DFT results

1. MnTi$_{3}$O$_{8}$ (C2/m, monoclinic): r2SCAN+U shear modulus μ 45 GPa, modulus of elasticity 121 GPa
2. hexagonal gallium(II) telluride (P6$_{3}$/mmc, hexagonal): HSE06 computed VBM–CBM gap 1.2 eV; vs lab value: GaTe (P63/mmc): smallest direct gap 1.45 eV (film, optical transmission)